First-principles data

Formula; Symmetry; System; experiment; Functional; Remark; Result
PoSc; P6₃/mmc; -; -; optB88-vdW; without LO-TO splitting; ω_max(Γ) 174 cm^-1
Cd3Hg2S4Se; R3m; -; -; mBJ; -; calculated minimum direct band gap 1.261 eV
Br₆Li₂RbSb; R3̄; (0001)-plane biaxial strain: +1.6%; -; LDA; -; "energy relative to the unstrained structure 1.785 meV atom⁻¹; average in-plane normal stress (+ tensile, − compressive) 0.568 GPa"
WCo2GeSi2; P4mm; -; -; PET-OMat-S (machine-learned potential); -; lowest zone-center optical phonon frequency (negative if imaginary) 65.17 cm^-1
AgCu; P4/nmm; at the lattice parameters of RhCu; -; PBEsol; -; N(E) within ~0.2 eV of E_F 0.255 states/eV per atom
Al₄AsInP₄; R3m; -; -; PBEsol; -; "directionally averaged hole effective mass (harmonic mean) 0.331 m_0; Voigt–Reuss–Hill shear modulus 41.12 GPa; E_VRH 105.2 GPa; C11 141.9 GPa; C12 51.95 GPa"
CaMg₆N₆Sr₂; P3̄1m; -; -; HSE06; doubtful: it includes the strain energy of another functional's geometry; excess enthalpy over a mechanical mixture of P3̄m1 SrMg₂N₂ and P3̄m1 CaMg₂N₂ 8.028 meV atom⁻¹
Hf2WRu; P4/mmm; -; -; PBEsol+SOC; -; N(E) within ~0.2 eV of E_F 0.790 states/eV per atom
hexagonal CdTe; -; -1% axial strain in the [0001] direction; unstrained CdTe (F-43m): volume = 34.01 Å³/atom (diffraction); sX-LDA; -; volume per atom 33.8 Å³ per atom
AuBiOSe; P4/nmm; at the lattice parameters of AgBiOSe; -; LDA; without LO-TO splitting; ω_max(Γ) 413 cm^-1
Ga2PSb; Cm; -; -; evGW0@r2SCAN; -; calculated minimum direct band gap 1.308 eV
Mg₆O₈Sn; Fm3̄m; -; -; PET-OMAD-S (machine-learned potential); without LO-TO splitting; ω_max(Γ) 592 cm^-1
BaAg2TiF8; P2/m; -0.75% biaxial strain in the (100) plane; -; PBEsol; without LO-TO splitting; ω_max(Γ) 576 cm^-1
LaN₂Rh₂Sr; P4̄m2; -; -; PBEsol; -; volume per atom 17.8 Å³ per atom
HfNiZr₂; P4/mmm; -; -; HSE06; -; calculated band gap 0.00 eV
Cd₃LiNaO₄; Cm; -; -; TASK; -; CBM effective mass 0.32 m_0